Computed values

| crystal | space group | case | functional | remark | mean atomic volume [Å³/atom] | experiment |
|---|---|---|---|---|---|---|
| cubic Hf$_2$RuCu | Fm-3m, #225 | uniaxial strain ∥ [110]: +0.8% | PBEsol | - | 16.6 | - |
| monoclinic ZnCdSn$_2$P$_2$As$_2$ | C2, #5 | uniaxial strain ∥ [001]: +1% | PBEsol | - | 25.0 | - |
| KGaSi | P63/mmc | - | LDA | - | 25.7 | - |
| tetragonal BaSnN$_2$ | P4/nmm, #129 | - | PET-MAD-S 1.6 (machine-learned potential) | - | 17.7 | - |
| orthorhombic C$_3$Si$_2$ | Imm2, #44 | - | HISS | - | 9.3 | - |
| orthorhombic Al$_4$NAs$_3$ | Amm2, #38 | biaxial ε$_∥$ = +0.5%, (001) plane | GFN1-xTB (tight binding) | doubtful: it relaxed to a cell whose proportions differ from the given one's by over 8% | 18.2 | - |
| tetragonal Lu$_2$SiSe | P4/mmm, #123 | - | MS-B86bl | - | 22.6 | - |
| tetragonal MgZnSn$_2$Sb$_4$ | I-4, #82 | under an applied pressure of 4.5 GPa | r2SCAN | - | 30.5 | - |
| NbPt2Ge3 | Pm | - | HSE03 | - | 16.8 | - |
| monoclinic SrAl$_4$S$_7$ | C2/c, #15 | uniaxial strain ∥ [010]: +1% | r2SCAN | - | 24.5 | - |
| ScAg3As2O8 | C2/m | - | r2SCAN+D3(BJ)-ATM+SOC | - | 13.2 | - |
| hexagonal YZrB$_4$ | P6/mmm, #191 | (2,2) superlattice | MACE-MPA-0 (machine-learned potential) | - | 11.1 | - |
| zircon-type BTaO$_4$ | - | - | r2SCAN | - | 8.8 | volume 8.82 Å³/atom (diffraction) |
| trigonal HfZrNbTe$_6$ | P3m1, #156 | biaxial ε$_∥$ = +1.6%, (0001) plane | r2SCAN+rVV10 | - | 30.1 | - |
| tetragonal CaMgPH | P4/nmm, #129 | - | TPSSh | - | 17.4 | - |
| ZnCrF6 | R-3 | - | HSE06 | - | 12.9 | - |